Calculated properties

Within HISS, a thin film exposing the (010) face of SrWO4 (strontium tungsten oxide) (film thickness ~12 Å, plane indexed on the ordered lattice, S replacing the outermost O atoms) is found to have a calculated VBM–CBM gap of 3.3 eV.

In experiments on bulk SnTiO3 (R-3), the band gap is 1.82 eV (powder, diffuse reflectance). A free-standing 2D crystal of ilmenite-type SnTiO3 (number of layers: 1) was studied in HISS, where its calculated VBM–CBM gap equals 3.7 eV.